- tetragonal La2PdPtGe2N2 [P-4m2]: PET-OMat-S (machine-learned potential) elastic constant C44 65.01 GPa, Poisson's ratio (Hill average) 0.346
- GeF4 [C2/c], +3% biaxial strain in the (010) plane: vdW-DF-cx electron effective mass 0.82 electron masses
- orthorhombic mercury tetraborate [Cmcm]: SevenNet-0 (machine-learned potential) formation energy -2.03 eV per atom
- tetragonal YLi2Ga2 [I4/mmm]: r2SCAN formation energy -0.35 eV per atom
- trigonal RbCrTe2O8 [P-3]: HSE06 density 4.077 g/cm³, mean distance to the nearest neighbour 1.933 Å, lattice constant a 5.187 Å, lattice constant c 9.101 Å, mean distance from the Te site to its 4 nearest neighbours 1.811 Å
- cubic KBaP [F-43m]: SOGGA (remark: doubtful) mean electronic relative permittivity 6.264, long-wavelength refractive index (mean over directions) 2.503
- rhombohedral MgCd3S2Se2 [R-3m]: LDA (remark: doubtful: it includes the strain energy of another functional's geometry) formation energy -0.73 eV per atom
- cubic NbPt [Pm-3m]: PBEsol formation energy -0.28 eV per atom
- Lu2Sc6SbAs7 [Imm2]: MS-B86bl formation energy -1.36 eV per atom
- NiAs-type titanium monoantimonide: HSE06 lowest optical phonon at the zone centre (negative if imaginary) 146.3 cm⁻¹
- tetragonal Mn3FeAl4 [P4/mmm], -1.5% uniaxial deformation along [001]: PBEsol magnetic moment 0.76 μB per atom
- tetragonal LiNa2VSe4 [I-42m]: PET-OMat-S+D3(BJ) (machine-learned potential) volume 24.0 Å³ per atom
- orthorhombic Mn3Ga [Pmm2]: r2SCAN bulk modulus 79 GPa
- monoclinic C2H9N4Te4P [Cc], at a pressure of 2.5 GPa: r²SCAN+D3(BJ) density 3.649 g/cm³, mean distance to the nearest neighbour 1.350 Å, shortest distance from P to its first shell of neighbours 1.417 Å, longest distance from P to its first shell of neighbours 1.417 Å, change in volume -13.41 %
- rhombohedral Pb4Sn3Se7 [R3m]: PBEsol volume 27.4 Å³ per atom
- trigonal SrPbTeO6 [P312]: HSE06 (remark: doubtful) hole mass (harmonic mean over directions) 5.390 m_e
- cubic dimagnesium carbide [Fm-3m], -2% uniaxial deformation along [111]: M06-HF calculated smallest direct gap 6.258 eV
- rhombohedral SrBi2HfO6 [R3]: PBEsol formation energy -2.32 eV per atom
- LuNb2Al4 [I4/mmm]: vdW-DF2 calculated band gap 0.00 eV
- hexagonal yttrium heptatantalate [P-6c2], +0.5% equibiaxial strain in (0001): PBEsol energy relative to the unstrained cell 0.849 meV/atom, mean in-plane stress, positive in tension 2.193 GPa
- trigonal Zr2WS2Se4 [P3m1]: MS-PBEl density of states within about 0.2 eV of the Fermi level 0.245 states/eV per atom
- tetragonal TiNiFe2Ir2Al2 [P-4m2]: mBEEF (remark: not the ground state; doubtful: it includes the strain energy of another functional's geometry) formation energy -0.56 eV per atom
- MnFe2Ni [P4/mmm], +1.6% biaxial strain in the (001) plane: r2SCAN density of states within about 0.2 eV of the Fermi level 0.635 states/eV per atom, mean Fermi velocity 3.499 10⁵ m/s, spin polarisation near the Fermi level -53.46 %, largest spin moment on one atom 3.492 μB
- cubic niobium monosulfide [Fm-3m]: RPA@r²SCAN energy relative to the NiAs type structure 453.0 meV/atom
- NbCu2 [P6/mmm]: WC density of states within about 0.2 eV of the Fermi level 0.306 states/eV per atom, mean Fermi velocity 5.421 10⁵ m/s
- Heusler MnPd2Sn: PET-OMat-S (machine-learned potential) volume 16.6 Å³ per atom; vs measured: volume = 16.25 Å³/atom (diffraction)
- tetragonal pentaniobium trisilicide [I4/mcm], at a pressure of 8 GPa: r2SCAN volume 15.5 Å³ per atom; vs measured: Nb5Si3 (I4/mcm) at ambient pressure: volume = 15.91 Å³/atom (diffraction)
- monoclinic Ca2Ag2GaSn3 [Cm], at a pressure of 0.5 GPa: HSE06 density of states within about 0.2 eV of the Fermi level 0.312 states/eV per atom
- monoclinic Sc2Au2Zn3 [C2/m], +2.4% equibiaxial strain in (100): r2SCAN density of states within about 0.2 eV of the Fermi level 0.436 states/eV per atom, energy relative to the unstrained cell 7.948 meV/atom, mean in-plane stress, positive in tension 3.031 GPa
- tetragonal YPdAl5 [P4/mmm]: HSE06 elastic constant C33 204.7 GPa, elastic constant C44 58.93 GPa, Poisson's ratio (Hill average) 0.218, longitudinal speed of sound in a polycrystal 6.531 km/s, transverse speed of sound in a polycrystal 3.922 km/s, elastic Debye temperature 491.1 K
- V7Ge [Pm-3]: PET-OMat-S (machine-learned potential) lowest optical phonon at the zone centre (negative if imaginary) 144.2 cm⁻¹
- rhombohedral SrLa2Pd9 [R-3m], at a pressure of 8 GPa: PBEsol density of states within about 0.4 eV of the Fermi level 0.562 states/eV per atom